Computed values

Y2VO4(AsO4) [I-4m2] by DFT-HSE06 → calculated bandgap energy 5.06 eV
Ra$_{3}$Fe$_{4}$CrO$_{12}$ [No. 5] by r2SCAN+U → net magnetic moment μ 0.00 μB/atom
TlI-type SnS by r2SCAN+rVV10 → V/N 23.9 Å³ per atom [measured: SnS (Pnma): volume 24.31 Å³/atom (diffraction)]
Si$_{4}$H$_{9}$Cl$_{5}$ [No. 1] by r2SCAN+D4 → V/N 18.4 Å³ per atom